DFT results

Calculations on PbSi2CGe2 in Imm2 with BEEF-vdW yield an average volume per atom of 22.6 A^3/atom. With EAM (force field), we obtain for MoNi5 in Cmmm (remark: without LO-TO splitting) a maximum zone-center phonon frequency (no LO-TO splitting) of 310 1/cm. Calculations on AgInTe2 in I-42d (at 0.5 GPa) with rMS-RPBEl yield an average volume per atom of 33.9 A^3/atom. In experiments on AgInTe2 (I-42d) at ambient pressure, the volume is 33.02 Å³/atom (diffraction). With AM05, we obtain for cubic Mg2Si (-1% biaxial strain in the (111) plane) a strain energy Es of 1.907 meV per atom and a mean in-plane stress σ∥ (positive = tensile) of -1.376 GPa. Calculations on K2Tl3InBr6 in C2 (+1.5% biaxial strain in the (001) plane, other dimensions held) with DFT (PBEsol) (remark: without LO-TO splitting) yield a maximum zone-center phonon frequency (no LO-TO splitting) of 114 1/cm. With DFT-LDA, we obtain for MgCdSi2Sb4 in I-4 a formation energy from the elements of 0.03 eV/atom. With rVV10, we obtain for Cu2MoBr6 in R-3 (remark: doubtful) a formation energy from the elements of -0.66 eV/atom. With DFT (PBEsol), we obtain for Ba2AgAuSb2 in Pc (-0.5% uniaxial strain along [100]) a frequency of the lowest Γ-point optical mode (negative values denote imaginary frequencies) of 44.48 1/cm.